Ta2WC3 (C2/m), at 15 GPa by PET-MAD-S 1.6 (machine-learned potential) => V/N 10.4 Å3/atom
cubic LiH (Fm-3m, no. 225) by PBE => calculated VBM–CBM gap 2.98 eV
orthorhombic CaMgTi2O6 (Imm2, no. 44) by rSCAN => electron effective mass 0.96 m₀
cubic perovskite CsCdF3, +3% biaxial (111) strain at constant perpendicular cell length by PBEsol => ΔE vs. the undeformed cell 11.75 meV atom⁻¹, mean in-plane normal stress in the tension-positive convention 3.656 GPa
tetragonal Li2PbGa (P4/mmm, no. 123) by PBE => V/N 19.4 Å3/atom
LiScN2Cl2 (P21/c) by LDA => electronic DOS in a window of about ±0.4 eV centered on the Fermi energy 0.351 states/eV per atom
Si2GeSn (R3m), -1.2% biaxial strain in the (0001) plane by MACE-MPA-0 (machine-learned potential) => V/N 24.0 Å3/atom
cubic PtIrSi (F-43m, no. 216) by PBE => V/N 15.3 Å3/atom
stishovite (SiO2) (P42/mnm, no. 136) by r2SCAN => calculated direct gap E_g,dir 6.540 eV [experimental value: optical gap 8.75 eV (single crystal, 290 K, optical absorption threshold)]
NbWS3Te (P3m1), -1.5% biaxial strain in the (0001) plane by PBE+D3(BJ) => unit cell dimension a 3.179 Å, lattice constant c 12.88 Å, volumetric mass density 7.375 g/cm³, mean nearest-neighbour distance 2.498 Å, shortest Te–neighbor distance in the first coordination shell 2.893 Å, distance from tellurium to the furthest atom in its first coordination sphere 2.893 Å
TiN, uniaxial strain ε = -3% along [001] by r2SCAN => V/N 9.3 Å3/atom [experimental value: unstrained TiN (Fm-3m): volume 9.49 Å³/atom (diffraction)]
AgCd2AlS4 (Pmn21), +1% biaxial strain in the (001) plane by HSE06@PBE => calculated VBM–CBM gap 2.59 eV
monoclinic Ag3Fe2TaO6 (C2/m, no. 12) by PBE+U => formation energy from the elements -1.52 eV per atom
monoclinic WMoS2Se2 (Cm, no. 8) by PBE+D3(BJ) => calculated VBM–CBM gap 0.87 eV [experimental value: WMoS2Se2 (alloy, P63/mmc): optical gap 1.74 eV (nanostructure, UV-Vis absorbance)]
tetragonal Ir2GeSi (P4/mmm, no. 123) by PET-OMat-S (machine-learned potential) (remark: without LO-TO splitting) => highest-frequency Γ mode without LO–TO splitting 406 cm-1
trigonal NbSn3S2Se6 (P3m1, no. 156) by PBE+D3(BJ) => V/N 23.7 Å3/atom
PAsO4 (Pnma), -2.4% biaxial strain in the (001) plane, other dimensions held by HSE06@PBE => calculated VBM–CBM gap 6.26 eV
orthorhombic TaNb (Cmmm, no. 65), under +1.5% shear between [010] and [001] by r2SCAN => calculated VBM–CBM gap 0.00 eV
trigonal Ti3Ta5C4 (P3m1, no. 156) by PET-OMat-S (machine-learned potential) (remark: without LO-TO splitting) => highest-frequency Γ mode without LO–TO splitting 653 cm-1
TiAgAl2 (P4/mmm) by EAM (force field) (remark: doubtful: it relaxed to a cell whose proportions differ from the given one's by over 8%) => incompressibility 83 GPa
monoclinic KInP2S7 (C2, no. 5), biaxially strained by +1.5% in the (010) plane by r2SCAN (remark: doubtful) => electron effective mass 1.63 m₀
Ti2NiSn (Ama2) by PET-OMat-S (machine-learned potential) => lowest optical-branch frequency at the BZ center (negative for an imaginary mode) 67.77 cm-1
monoclinic HfGe2Si3N8 (C2, no. 5), biaxially strained by -2% in the (001) plane by rSCAN => electron effective mass 0.47 m₀
trigonal Se, biaxially strained by +1% in the (0001) plane by r2SCAN+D3(BJ) => V/N 27.5 Å3/atom [experimental value: unstrained Se (P3121): volume 26.10 Å³/atom (diffraction)]
rhombohedral Cs2HfCl3I3 (R3m, no. 160) by PBE => formation energy from the elements -1.93 eV per atom
monoclinic Bi4Te3SSe2 (Pm, no. 6), uniaxial strain ε = -1% along [001] by PBE+D3(BJ) => distance from bismuth to the furthest atom in its first coordination sphere 3.259 Å, mean transverse normal strain 0.274 %
cubic AuLiGa (F-43m, no. 216) by PBEsol => elastic stiffness coefficient c44 4.23 GPa, VRH Poisson's ratio 0.467, longitudinal sound velocity v_l (polycrystalline) 2.896 km/s, polycrystalline transverse sound velocity 0.726 km/s, Debye temperature from elastic constants 94.04 K
trigonal Cu2InScO4 (P-3m1, no. 164) by PBEsol => V/N 13.1 Å3/atom
tetragonal CsLiAu2Cl6 (I-4m2, no. 119), at 4.5 GPa by HSE06 => calculated VBM–CBM gap 0.00 eV
orthorhombic Au2InAl3 (Fmm2, no. 42) by MACE-MPA-0 (machine-learned potential) => formation energy from the elements -0.15 eV per atom
SnS2, sheet, +4% uniaxial strain along a shortest lattice vector by PBEsol => lowest optical-branch frequency at the BZ center (negative for an imaginary mode) 183.7 cm-1
orthorhombic ZrMo3Si4 (Pmm2, no. 25) by PET-OMat-S (machine-learned potential) (remark: doubtful: it relaxed to a cell whose proportions differ from the given one's by over 8%) => G_H 65.15 GPa, Hill Young's modulus E_H 172.9 GPa